crystal & symmetry & case & functional & atomic volume [Å3/atom] & experiment \\
\hline
Ca$_{6}$Sb$_{3}$Br$_{2}$Cl & No. 157 & - & PBE+D3(BJ) & 34 & - \\
4H-ZnS & No. 186 & initial space group P63mc, form 2 & r²SCAN & 20 & volume 19.81 Å³/atom (4-layer polytype, diffraction) \\